First-principles data

We ran r2SCAN+D3(BJ) on Pt2SnSe6 in #164 ((0001) plane strained biaxially by +0.5%) (remark: without LO-TO splitting) and found that its highest-frequency Γ mode without LO–TO splitting is 259 cm-1.
When HgCdSn2Sb4 in I-4 is calculated with PET-OMat-S (machine-learned potential) (remark: without LO-TO splitting), the highest-frequency Γ mode without LO–TO splitting is 166 cm-1.
When Pt3Pd in I4/mmm (+3% biaxial strain in the (001) plane, other dimensions held) is calculated with EAM (force field) (remark: without LO-TO splitting), the highest-frequency Γ mode without LO–TO splitting is 160 cm-1.
We ran DFT-PBEsol on ZnRh2Ba2 in #71 (remark: without LO-TO splitting) and found that its highest-frequency Γ mode without LO–TO splitting is 218 cm-1.
We ran DFT (LDA) on ReHfSe2Te2 in #187 (remark: without LO-TO splitting) and found that its highest-frequency Γ mode without LO–TO splitting is 252 cm-1.
We ran DFT-r2SCAN on Ba3Mg2As4 in C2/m (remark: without LO-TO splitting) and found that its highest-frequency Γ mode without LO–TO splitting is 275 cm-1.
We ran DFT-PBEsol on rhombohedral perovskite potassium niobate (uniaxial strain ∥ [1-100]: +1.5%, transverse dimensions constant) (remark: without LO-TO splitting) and found that its highest-frequency Γ mode without LO–TO splitting is 568 cm-1. Measurements on unstrained KNbO3 (R3m) find a highest zone-centre phonon of 600 cm⁻¹ (A1(TO) frequency).
When SnHgCuAuS4 in #82 is calculated with DFT-PBEsol (remark: without LO-TO splitting), the highest-frequency Γ mode without LO–TO splitting is 320 cm-1.